Volume, by material and method

### SrMg3SiN4 (I41/a)
| source | value | notes |
|---|---|---|
| GGA-PBE | 12.78 Å³/atom | calculated |
| PBE0 | 12.42 Å³/atom | calculated |
| LDA | 12.07 Å³/atom | calculated |
| r²SCAN | 12.48 Å³/atom | calculated |
| HSE | 12.43 Å³/atom | calculated |
| expt. | 12.40 Å³/atom | 293 K, diffraction |

### C11H6ClMnO4S (P-1)
| source | value | notes |
|---|---|---|
| r²SCAN+rVV10 | 12.33 Å³/atom | calculated |
| expt. | 12.90 Å³/atom | 133 K, diffraction |

### zinc-blende BAs
| source | value | notes |
|---|---|---|
| GGA-PBEsol | 13.63 Å³/atom | calculated |
| r²SCANh | 13.6 Å³/atom | calculated |
| HSE | 13.58 Å³/atom | calculated |
| r²SCAN | 13.69 Å³/atom | calculated |
| GGA-PBE | 13.97 Å³/atom | calculated |
| expt. | 13.63 Å³/atom | diffraction |

### LuCo2 (Fd-3m)
| source | value | notes |
|---|---|---|
| LDA | 13.19 Å³/atom | calculated |
| expt. | 15.06 Å³/atom | diffraction |